First-principles data

vdW-DF-cx run on CaAg2Ga [R-3m] (remark: doubtful: it relaxed to a cell whose proportions differ from the given one's by over 8%) finished: Debye temperature derived from elastic moduli = 193.0 K
DFT-LDA run on Ga4SnSb2Te [I-42m], at 4 GPa finished: lowest Γ-point phonon frequency excluding acoustic modes (imaginary reported as negative) = 40.74 cm⁻¹
r2SCAN meta-GGA run on Cr1 Pt4 V1 [#47], +3% uniaxial strain along [010] (remark: doubtful) finished: lowest Γ-point phonon frequency excluding acoustic modes (imaginary reported as negative) = 57.95 cm⁻¹
DFT (PBEsol) run on zinc(II) sulfide [#156], -1.5% biaxial strain in the (10-10) plane (remark: without LO-TO splitting) finished: highest phonon wavenumber at q = 0 (without LO–TO splitting) = 347 cm⁻¹ [observed: unstrained ZnS (F-43m): highest zone-centre phonon = 277 cm⁻¹ (Raman scattering at room temperature)]
DFT (PBEsol) run on YCuSnSe2S [Cc], +2.4% biaxial strain in the (100) plane (remark: doubtful) finished: average ε_∞ = 11.12, isotropically averaged refractive index n(λ → ∞) = 3.334
DFT (PBEsol) run on La2 Ni1 Sb2 Zn1 [#187] finished: lowest Γ-point phonon frequency excluding acoustic modes (imaginary reported as negative) = -72.76 cm⁻¹
r2SCAN meta-GGA run on La3SnO [Pm-3m], +0.8% biaxial strain in the (001) plane finished: average DOS within approximately ±0.2 eV of the Fermi level = 0.955 states/eV per atom, total energy per atom referenced to zero strain = 1.548 meV/atom, avg. in-plane stress (+ = tension) = 1.131 GPa
HSE06 hybrid DFT run on Al1 Ca1 Ga3 O7 [#1] finished: lattice constant a = 5.580 Å, lattice parameter b = 7.941 Å, cell length c = 7.959 Å, density = 4.039 g cm⁻³, mean nearest-neighbour distance = 1.835 Å, shortest O nearest-neighbour distance = 1.729 Å